First-principles data

Sr4Ca2Se3Cl6 (C2/m, No. 12) by GW (G₀W₀@r²SCAN) -> computed band-gap energy 5.74 eV
K3CuO2 (I4/mmm, No. 139) by HSE06 -> computed band-gap energy 2.77 eV
Ba3WO6 (Fm-3m) by r2SCAN -> computed band-gap energy 3.14 eV
Na2CoIrS4 (C2/m) by HSE06 -> computed band-gap energy 1.61 eV
Tb2Ni2Sn (Immm, No. 71) by r2SCAN (remark: 4f levels left out) -> computed band-gap energy 0.00 eV
Ag3Mg2TaO6 (C2/m, No. 12) by HSE06 -> computed band-gap energy 2.93 eV
ordered In0.5Al0.5S (P21/c, No. 14) by HSE06 -> computed band-gap energy 2.00 eV
LiSi11BO24 (C2) by DD-r²SCANH -> computed band-gap energy 9.70 eV
ThSe (Fm-3m) by r²SCAN+rVV10 -> computed band-gap energy 0.00 eV [experiment: band gap 0 eV (a metal, no gap)]
Tl4V2O7 (P-3m1, No. 164) by r²SCAN+rVV10 -> computed band-gap energy 2.54 eV
Rb2SiP2 (Ibam) by r²SCAN+rVV10 -> computed band-gap energy 1.49 eV
TaSI2 (C2/m, No. 12) by HSE06+D3 -> computed band-gap energy 1.20 eV
Rb3SbTe4 (R3c, No. 161) by r²SCAN+rVV10 -> computed band-gap energy 0.77 eV
defect chalcopyrite ZnAl2Te4 by HSE06+D3 -> computed band-gap energy 2.29 eV
Cu2ZnSiO4 (C2/c) by HSE06 -> computed band-gap energy 2.94 eV
RbBiO2 (C2/c, No. 15) by HSE06 -> computed band-gap energy 3.05 eV
cubic perovskite SrCoO3 by r²SCAN+U -> computed band-gap energy 0.00 eV
Ca3Au4 (Immm, No. 71) by PBE -> computed band-gap energy 0.00 eV
TlI (I4/mmm, No. 139) by HSE06 -> computed band-gap energy 2.72 eV [experiment: TlI (Cmcm): band gap 2.8 eV]
K2ZnI4 (P21/m, No. 11) by HSE06 -> computed band-gap energy 4.19 eV
cubic perovskite KPaO3 by HSE06 -> computed band-gap energy 5.03 eV
ZrPtGe (F-43m) by DD-RSH-CAM with spin-orbit coupling -> computed band-gap energy 1.26 eV
Sr2MnFeO6 (Fm-3m, No. 225) by r2SCAN -> computed band-gap energy 0.00 eV
W8Si16H (Pmm2), no spin by r2SCAN -> computed band-gap energy 0.00 eV
TlCuThSe3 (Cmcm, No. 63) by HSE06 -> computed band-gap energy 2.26 eV
ScS2 (P-3m1, No. 164) by PBE -> computed band-gap energy 0.00 eV
NaBaH3 (Pm-3m) by HSE06 -> computed band-gap energy 3.14 eV
Tl3GaS3 (Cmc21, No. 36) by HSE06 -> computed band-gap energy 1.82 eV
CdCl2 (R-3m, No. 166) by HSE06 -> computed band-gap energy 4.92 eV [experiment: band gap 6.4 eV (single crystal, near-normal-incidence reflectance)]
Ba5Nb2O10 (C2, No. 5) by HSE06 -> computed band-gap energy 3.99 eV
beta-V2O5 by HSE06 -> computed band-gap energy 2.89 eV [experiment: V2O5 (Pmmn): band gap 2.1 eV]
PbTaF7 (P21/m, No. 11) by r2SCAN -> computed band-gap energy 5.67 eV